Computed values

In experiments on BaFeO2.5 (monoclinic vacancy-ordered perovskite, P21/c), the ordered moment is 3.8 μB (for Fe, 300 K, neutron powder diffraction). With r2SCAN, we obtain for Ba2Fe2O5 (space group P21, No. 4) a largest atomic moment of 3.43 μB, a magnetisation of 0.00 T and a lead of parallel spins over the best other order of -336.4 meV per magnetic atom.
Calculations on Li2ZnS2 (space group P3m1) (no spin) with r2SCAN yield a formation energy of -1.26 eV per atom.
Calculations on CoNi (space group R-3m) with r2SCAN yield a density of 9.22 g/cm³, an energy above competing phases of 26 meV/atom, a cohesive energy of 4.68 eV/atom and a states at Fermi level of 0.91 per eV per atom.
Calculations on Cr4Ge2O9 (space group C2/m, No. 12) with r2SCAN+U yield a density of 4.70 g/cm³ and an energy above competing phases of 34 meV/atom.
With r2SCAN+U, we obtain for SmCrTeO6 (space group P-31c, No. 163) a spin polarisation of a current along its best direction of 0.0 %, a largest altermagnetic splitting of 0.00 eV and a mean altermagnetic splitting of 0.000 eV.
When LuRuGe (Pnma) is measured, the volume is 17.81 Å³/atom (diffraction). Calculations on LuRuGe (space group Pnma) with PBE yield a volume of 18.2 Å³ per atom.
Calculations on KNi2As2 (space group P-3m1, No. 164) with r2SCAN yield a volume of 20.2 Å³ per atom.
With r2SCAN, we obtain for Ba3Cd2O3S2 (space group R3m) a computed band gap of 2.36 eV.
With r2SCAN+U+rVV10, we obtain for VTcBr2Cl4 (space group C2, No. 5) an exfoliation energy of 13.2 meV/Å².
With r2SCAN, we obtain for LuB3C (space group Cmmm, No. 65) a computed band gap of 0.00 eV.
Calculations on SrNiSnH2 (space group P63/mmc, No. 194) with r2SCAN yield a density of 5.71 g/cm³, an energy above competing phases of 60 meV/atom, a cohesive energy of 3.30 eV/atom and a states at Fermi level of 0.48 per eV per atom.
With HSE06, we obtain for BaSc2Se4 (space group Cmcm, No. 63) a computed least direct gap of 1.79 eV.
With PBEsol+U+V (U and V by linear response), we obtain for MnSO4 (space group I-4) a largest moment of an atom by PBEsol+U+V of 4.12 μB.
Calculations on CsAuO2 (space group Immm) with r2SCANh yield a volume of 24.5 Å³ per atom.
With r2SCAN+rVV10, we obtain for FeVO3 (space group R3c, No. 161) a computed band gap of 0.00 eV.
Calculations on K2Se2S (space group Cmc21) (no spin) with r2SCAN yield a density of 2.94 g/cm³ and a cohesive energy of 2.87 eV/atom.